compound & space group & system & functional & remark & result & measured \\
\hline
RbAu2PS4 & I222 & - & DFT (PBEsol) & - & polycrystalline transverse sound velocity 1.162 km s⁻¹; Debye temperature from elastic constants 132.3 K & - \\
BaSrScSbO6 & Cm & - & DFT-LDA & doubtful: it includes the strain energy of another functional's geometry & mixing energy relative to Sr$_2$ScSbO$_6$ and Ba$_2$ScSbO$_6$ in the C2/m structure 13.49 meV atom⁻¹ & - \\
InGa$_4$N$_2$As$_3$ & R3m, rhombohedral & - & r2SCAN meta-GGA & without LO-TO splitting & ω$_{max}$(Γ) 618 cm^-1 & - \\
sulphur dioxide & Pmc2$_1$, orthorhombic & - & HSE06+D3 & - & mean atomic volume 14.3 Å³ per atom & SO2 (Aea2): volume 18.45 Å³/atom (143 K, diffraction) \\
MgAuCu2 & I4/mmm & - & r2SCAN meta-GGA & - & resistivity ρ at 300 K 4.2 micro-ohm cm & - \\
CaPdIn$_5$ & P4/mmm, tetragonal & - & r²SCAN+SOC & - & E$_{form}$ -0.47 eV/atom & - \\
RuGe$_2$ & C2/m, monoclinic & +0.5% uniaxial strain along [100] & r2SCAN meta-GGA & - & electronic density of states near the Fermi level (within about 0.2 eV) 0.173 states/eV per atom; total energy per atom referenced to zero strain 0.305 meV atom⁻¹; σ$_{uniaxial}$ (tensile > 0) 1.445 GPa & - \\
ScGaAl2N4 & Cm & -3% uniaxial strain along [001] & AM05 & - & theoretical bandgap 3.17 eV & - \\